| formula | space group | theory | average volume per atom [Å³ per atom] | observed |
|---|---|---|---|---|
| Mg₂Ni₆Si₅ | Pm-3 | r²SCAN | 12.1 | - |
| Sc2Fe3Ru | P63/mmc | PBEsol | 13.9 | - |
| FeCo₂Rh₂ | P4/m | r²SCAN | 12.6 | - |
| Ca3WInAs5 | Cm | r²SCAN | 25.0 | - |
| VCuSi2 | C2 | r²SCAN | 12.3 | - |
| CrV₂O₂F₄ | Pmn2₁ | r2SCAN+U | 11.3 | - |
| La2MgSnTe6 | P63/mmc | r2SCAN+rVV10 | 35.9 | - |
| BaCo₄RuO₇ | Cc | r2SCAN+U | 12.4 | - |
| CuInXeBr₄ | P3 | r2SCAN+rVV10 | 32.6 | - |
| CoVO₃ | P-1 | r2SCAN+U | 10.1 | - |
| NiScSe | P4/nmm | r2SCAN+rVV10 | 18.0 | - |
| Ti3Cr3GaGe2 | P-62m | r²SCAN | 14.9 | - |
| In2O | Pn-3m | r²SCAN | 21.1 | - |
| Ni2SbP | P-6m2 | r2SCAN+rVV10 | 14.7 | - |
| HfFeB2 | Pnma | r²SCAN | 10.2 | - |
| LiBeSc₅V₂N₈ | P3m1 | r²SCAN | 10.0 | - |
| MgInO₂ | R-3m | r²SCAN | 13.5 | - |
| WCuSi | P2/c | r²SCAN | 13.3 | - |
| Li₄Pm₂TlAl | R-3m | r²SCAN | 20.3 | - |
| Zr₃O | R-3 | r²SCAN | 18.0 | Zr3O (R-3c): volume = 17.83 Å³/atom (diffraction) |
| AlGe₃N₅ | P6₃mc | r²SCAN | 11.0 | - |
| Ti2ReO6 | P21/c | r2SCAN+U | 10.6 | - |
| Gd₂MoO₅ | C2/m | r²SCAN | 13.7 | - |
| MnPdGe | Pnma | r²SCAN | 15.5 | MnPdGe (P-62m): volume = 15.17 Å³/atom (diffraction) |
| Fe₃RhO₆ | Ia-3 | r2SCAN+U | 10.5 | - |
| HfFe₄P₂ | P4₂/mnm | r²SCAN | 12.6 | - |
| BiRh₃S₆ | P-1 | r2SCAN+rVV10 | 18.3 | - |
| Zn₂AlO₂(AsO₄) | Pmn2₁ | r2SCAN+rVV10 | 10.3 | - |
| GaRuNbO₆ | P-1 | r²SCAN | 10.6 | - |
| Sr₃YScAs₄ | P-43n | r²SCAN | 29.4 | - |
| Zn4SnO5 | Pca21 | r2SCAN+rVV10 | 13.2 | - |
| Zn₃AlSb₃ | C2 | r2SCAN+rVV10 | 25.4 | - |